1. C15 CaAl₂: BLYP shear modulus (isotropic average) 32.3 GPa, polycrystalline Young's modulus E 79.3 GPa, isotropic Poisson's ratio 0.228, stiffness matrix element C11 93.1 GPa, stiffness matrix element C12 26.2 GPa, stiffness matrix element C13 26.2 GPa; vs measured: Young's modulus 85.5 GPa (nanoindentation), C11 97 GPa